First-principles data

Compound & Symmetry & System & Functional & Remark & Result & expt. \\
\hline
LiPt$_{2}$ & P$\bar{3}$m1, #164 & - & a learned potential, on a structure that the potential relaxed and DFT didn't & - & volume of the MLFF-optimized structure without DFT optimization 14.03 Å³/atom; MLIP formation energy (MLIP-relaxed structure, no DFT relaxation) -0.309 eV per atom; ML-potential decomposition energy (negative if stable, structure relaxed by the potential and not by DFT) 137 meV atom⁻¹ & LiPt2 (Fd-3m): volume = 18.29 Å³/atom (diffraction) \\
Zn$_{2}$Sn$_{2}$As$_{3}$N & C2, #5 & - & HSE06 & - & ΔH$_{f}$ -0.09 eV per atom & - \\
Cs$_{3}$Rb$_{2}$AgP$_{2}$ & P6$_{3}$/mmc, #194 & - & r²SCAN & - & total magnetic moment per atom 0.00 Bohr magnetons per atom & - \\
KGdO2 & R-3m & - & an estimate of Ce³⁺'s light (PBEsol ΔSCF and a learned potential's force constants) & - & estimated ΔE$_{Stokes}$(Ce³⁺) 0.23 eV; estimated FWHM of each of the two Ce³⁺ emission bands at 300 K 203 meV & - \\
TiGe$_{3}$O$_{8}$ & P3$_{1}$21, #152 & - & HSE06 & - & total magnetic moment per atom 0.00 Bohr magnetons per atom & - \\
GdLu$_{2}$Al$_{5}$O$_{12}$ & I4$_{1}$22, #98 & - & PBEsol, at the ground state's structure & - & estimated depth of the Ce³⁺ 5d level below the conduction band edge 0.70 eV & - \\
CsZrTe$_{2}$ & R$\bar{3}$m, #166 & - & r2SCAN+rVV10 & the magnetic order is undecided & largest atom-resolved magnetic moment 0.31 Bohr magnetons; μ_0M_s 0.04 T; abs(P(E$_{F}$)) 29 %; FM stabilisation energy against the most favourable competing order 0.0 meV per magnetic atom & - \\
ordered Ba$_{0.5}$Ca$_{0.5}$H$_{2}$ & P4/nmm, #129 & - & r²SCAN & - & incompressibility 36 GPa & - \\
In$_{7}$Re(BO$_{3}$)$_{8}$ & P$\bar{1}$, #2 & - & r²SCAN & - & crystallographic density D$_{x}$ 5.83 g/cm³; energy relative to the most stable decomposition products 53 meV atom⁻¹; E$_{coh}$ per atom 5.75 eV per atom & - \\
delafossite CuTaN2 & R-3m & - & r²SCAN & - & crystallographic density D$_{x}$ 9.15 g/cm³; energy relative to the most stable decomposition products 149 meV atom⁻¹; E$_{coh}$ per atom 6.06 eV per atom & - \\
TaNiB & Cmcm & (111) surface & r²SCAN & - & r2SCAN-calculated energy of nondissociative adsorption of CH$_{4}$ -0.30 eV & - \\
Zr36Ni11PbN12 & Pmm2 & (101) surface, no spin & r²SCAN & - & E$_{surf}$ 1.71 J/m^2 & - \\